Ti3Ru intermetallic in P4/mmm, no. 123 by r2SCAN+SOC -> density of electronic states g(E) within roughly 0.2 eV on either side of the Fermi level 1.175 states/eV per atom, relative energy E_rel (reference: Immm structure) 48.02 meV atom⁻¹
Zn2Al3 intermetallic in P-3m1, no. 164 by DFT (r2SCAN) -> density of electronic states g(E) within roughly 0.2 eV on either side of the Fermi level 0.359 states/eV per atom
La2Ir4GaSi3 in P-4m2 by vdW-DF-C09 -> density of electronic states g(E) within roughly 0.2 eV on either side of the Fermi level 0.606 states/eV per atom
cubic SrTiO3 in Pm-3m by DFT (r2SCAN) -> electron effective mass 0.60 mₑ [experiment: electron mass = 1.5 mₑ (a cyclotron mass, at a low temperature, by quantum oscillations, on electron-doped single crystals)]
Sr2GeO4 in Ama2, no. 40 by hybrid DFT (HSE06) -> calculated Eg (direct) 4.940 eV
Ca3Ga2O6 (calcium gallium oxide) in I4/mmm, no. 139 by hybrid DFT (HSE06) -> reflectance (589 nm) 9.319 %, n(589 nm) 1.879, imaginary part of the refractive index at 589 nm 0.000, n(193 nm) 2.175, imaginary part of the refractive index at 193 nm 0.234
Na2SeS in P6_3mc, no. 186, -1.6% biaxial strain in the (10-10) plane by LMBJ -> calculated Eg (direct) 2.146 eV
α-Na2CO3, -1% biaxial strain in the (0001) plane by PET-OMat-S (machine-learned potential) -> total energy per atom referenced to zero strain 1.006 meV atom⁻¹, mean in-plane normal stress in the tension-positive convention -1.282 GPa